DFT results

BaI₃Ra (Cmc2₁, orthorhombic)
functional: r²SCAN+rVV10
average volume per atom: 45.9 Å^3/atom

FeGeNi (Pnma, orthorhombic)
functional: PBE
average volume per atom: 12.3 Å^3/atom

AsClO₄Th (C2/m, monoclinic)
functional: r2SCAN
average volume per atom: 17.2 Å^3/atom

CsTlF3 (Fm-3m)
functional: r2SCAN
average volume per atom: 22.0 Å^3/atom

BaZn2 (C2/m)
functional: r2SCAN
average volume per atom: 26.6 Å^3/atom

RbBF₄ (rubidium tetrafluoroborate) (I4̄, tetragonal)
functional: HSE06
average volume per atom: 16.4 Å^3/atom
observed: RbBF4 (Pnma): volume = 15.61 Å³/atom (diffraction)

C₃Li₅NaO₉ (P3₁, trigonal)
functional: HSE06
average volume per atom: 9.8 Å^3/atom

FeOCl·H₂O (P1̄, triclinic)
functional: r²SCAN+rVV10
average volume per atom: 11.4 Å^3/atom

Ir₂LuTa (I4/mmm, tetragonal), spin polarisation off
functional: r2SCAN
average volume per atom: 17.1 Å^3/atom

B₂N₉U₉ (C2/m, monoclinic)
functional: r2SCAN
average volume per atom: 13.9 Å^3/atom

OZr₃ (Im3̄, cubic)
functional: PBE
average volume per atom: 18.8 Å^3/atom
observed: OZr3 (R-3c): volume = 17.83 Å³/atom (diffraction)

TcO3Cl (R3m)
functional: r²SCAN+rVV10
average volume per atom: 19.9 Å^3/atom

KPF₆ (potassium hexafluorophosphate) (R3̄, rhombohedral)
functional: r2SCAN
average volume per atom: 12.9 Å^3/atom
observed: KPF6 (Pa-3): volume = 14.32 Å³/atom (diffraction)

Ho6IrAu2 (P-62m)
functional: r2SCAN
average volume per atom: 25.0 Å^3/atom

La₂NaO₆Ta (R3, rhombohedral)
functional: r²SCAN+rVV10
average volume per atom: 13.7 Å^3/atom

BrSV (P3̄m1, trigonal)
functional: r²SCAN+rVV10
average volume per atom: 22.0 Å^3/atom